PW91 gives a carbon-on-nitrogen substitution (CN) (site 8 of 8) in Sn3Ge2SiN8 in Pm (12.5% C-doped) a computed largest gap near EF of 0.305 eV and a computed E_gap (HOMO-LUMO) of 0.000 eV.

PBE gives an arsenic-on-sulfur substitution (AsS) (site 2 of 2) in Ca2HfZrS6 in R3 (site fraction 1/18) a computed largest gap near EF of 0.464 eV and a computed E_gap (HOMO-LUMO) of 0.268 eV.

RPBE predicts that Ge3Si4 in Cm has a computed largest gap near EF of 0.435 eV and a computed E_gap (HOMO-LUMO) of 0.435 eV.

PBE predicts that a neutral Hf-on-Si antisite (site 1 of 2) in HfZrSi2O8 in I-4 (24-atom cell) has a computed largest gap near EF of 4.314 eV and a computed E_gap (HOMO-LUMO) of 4.314 eV.

As measured, ZnIn2S4 (Fd-3m) has a band gap of 2.4 eV (spinel, 80 K, photoluminescence and resonant Raman). LDA predicts that ZnIn2S4 in Fd-3m has a computed largest gap near EF of 1.309 eV and a computed E_gap (HOMO-LUMO) of 1.309 eV.

HSE06 predicts that a cadmium-on-gallium substitution (CdGa) (site 2 of 6) in In2Ga6Se5S3 in P3m1 (16.7% Cd-doped) (remark: doubtful: the moment doesn't fit the electron count, so bands are partly filled on this k-mesh) has a computed largest gap near EF of 0.679 eV, a computed E_gap (HOMO-LUMO) of 0.000 eV, a total magnetic moment per cell of 0.625 μ_B and a maximum local spin moment of 0.250 μ_B.

PBEsol predicts that gamma-Ge3N4 has a computed largest gap near EF of 2.113 eV and a computed E_gap (HOMO-LUMO) of 2.113 eV.

In experiments on SrTiO3 (I4/mcm), the band gap is 3.25 eV (perovskite, single crystal, 8 K, time-gated photoluminescence). PBE gives tetragonal SrTiO3 in I4/mcm a computed largest gap near EF of 2.031 eV and a computed E_gap (HOMO-LUMO) of 2.031 eV.

HSE06@PBE predicts that Ge2SiN4 in I-42d has a computed largest gap near EF of 3.825 eV and a computed E_gap (HOMO-LUMO) of 3.825 eV.

r2SCAN predicts that a tellurium-on-selenium substitution (TeSe) (site 1 of 3) in ordered CdS0.5Se0.5 in P3m1 (site fraction 1/9) has a computed largest gap near EF of 0.863 eV and a computed E_gap (HOMO-LUMO) of 0.863 eV.

PBEsol predicts that F substituting for O (site 2 of 3) in Mg3Zn2HgO6 in C2 (1 in 18) has a computed largest gap near EF of 0.842 eV and a computed E_gap (HOMO-LUMO) of 0.000 eV.

In the lab, Ga0.5Al1.5O3 (alloy, R-3c) shows a band gap of 7.88 eV (film, XPS energy-loss onset). HSE06@PBE predicts that ordered Ga0.5Al1.5O3 in R3 has a computed largest gap near EF of 6.664 eV and a computed E_gap (HOMO-LUMO) of 6.664 eV.